## Sn2HfPbO6 in R3
r2SCAN+rVV10 results
volume: 17.4 Å³ per atom

## C6H3F3 in C2/c
r2SCAN+D3(BJ) results
volume: 10.7 Å³ per atom
measured: volume 11.65 Å³/atom (233 K, diffraction)

## MoSn2S4Se2 in P-3m1
r2SCAN+rVV10 results
volume: 22.3 Å³ per atom

## In7P5As2 in I-4m2, +1.5% biaxial strain in the (100) plane
PET-OMAD-S (machine-learned potential) results
volume: 26.7 Å³ per atom

## RhTi2V3 in #166
HSE06 results
volume: 14.6 Å³ per atom

## CdGeMg in #216, +0.75% [111] uniaxial strain
HSE06 results
volume: 22.3 Å³ per atom

## AmP in R-3m
PBEsol results
remark: not the ground state
volume: 22.2 Å³ per atom
measured: AmP (Fm-3m): volume 23.29 Å³/atom (diffraction)

## Ba2ScAuSe6 in Fm-3m
r2SCAN results
volume: 27.8 Å³ per atom

## cubic perovskite F3NiTl, ε_biax = -2% in the (110) plane
MACE-MPA-0 (machine-learned potential) results
volume: 13.9 Å³ per atom

## Co3Fe5NiPt in #99
PBEsol results
volume: 11.4 Å³ per atom

## Ag in Fm-3m, +1.5% biaxial strain in the (111) plane
r2SCAN results
remark: doubtful: the k-mesh, or the interpolation on it, may be too coarse
volume: 17.6 Å³ per atom
measured: unstrained Ag (Fm-3m): volume 17.06 Å³/atom (diffraction)

## BaLa2Pt in #166
AM05 results
volume: 39.2 Å³ per atom

## HfN6Sc5 in #12
PBEsol results
volume: 11.2 Å³ per atom

## HfMnO9Pb3Ti in #156
MACE-MPA-0 (machine-learned potential) results
volume: 13.1 Å³ per atom

## ordered Ba0.5Sr1.5Pb2Bi2S in #38
SevenNet-l3i5 (machine-learned potential) results
volume: 38.2 Å³ per atom

## Fe2O12Se3 in #14
PBEsol results
remark: not the ground state
volume: 13.6 Å³ per atom

## Mg5ZnS2Te4 in P3m1
PBEsol results
remark: doubtful
volume: 28.6 Å³ per atom

## cubic titanium disulphide in #227
r2SCAN results
volume: 19.7 Å³ per atom
measured: TiS2 (C2/m): volume 39.12 Å³/atom (diffraction)

## Ga2LaPt2 in #129
PBEsol results
volume: 19.1 Å³ per atom

## HfPt2S8Sn in #12, C2/m configuration, 67% heteroatomic pairs
r2SCAN results
volume: 21.7 Å³ per atom

## IrLa4S2Se in #10
PET-OMAD-S (machine-learned potential) results
volume: 25.8 Å³ per atom

## CrO8RbS2 in #147
r2SCAN results
volume: 13.8 Å³ per atom

## Ca6N6OW2 in #148, under 9 GPa pressure
PET-OMat-S (machine-learned potential) results
volume: 15.2 Å³ per atom

## ordered Zn0.4Cd0.6Se0.2Te0.8 in #8
PET-MAD-S 1.6 (machine-learned potential) results
volume: 31.1 Å³ per atom

## BeCdPb2As4 in I-4, -3.6% uniaxial strain along [110]
r2SCAN results
volume: 26.1 Å³ per atom

## tetragonal barium molybdate(VI), +1.5% [100] uniaxial strain
HSE06 results
volume: 16.9 Å³ per atom
measured: unstrained BaMoO4 (I41/a): volume 16.67 Å³/atom (298 K, diffraction)

## CuPt4Ta3 in #47
MACE-MPA-0 (machine-learned potential) results
volume: 15.8 Å³ per atom

## Ag2AlBr6Na in #225
MS-B86bl results
volume: 30.5 Å³ per atom

## AlMg2 in #15
PBEsol results
volume: 20.1 Å³ per atom

## V2Fe in P-3m1
r2SCAN results
remark: doubtful: a missing or small moment may come from starting with too little spin, or none
volume: 12.1 Å³ per atom

## Br3I3Rb2Zr in #166
PET-OMAD-S (machine-learned potential) results
volume: 37.9 Å³ per atom

## GeLa4Mg3 in #123, ε_biax = +1% in the (110) plane
r2SCAN results
volume: 30.6 Å³ per atom